crystal & space group & method & theoretical minimum direct band gap [eV] & expt. \\
\hline
MnLiSb$_3$O$_{10}$ & P4$_2$nm, No. 102 & r²SCAN+U & 1.75 & - \\
ZnMgO$_2$ & I4$_1$/amd, No. 141 & DFT-HSE06 & 4.96 & ZnMgO2 (alloy, P63mc): band gap 4.5 eV (film) \\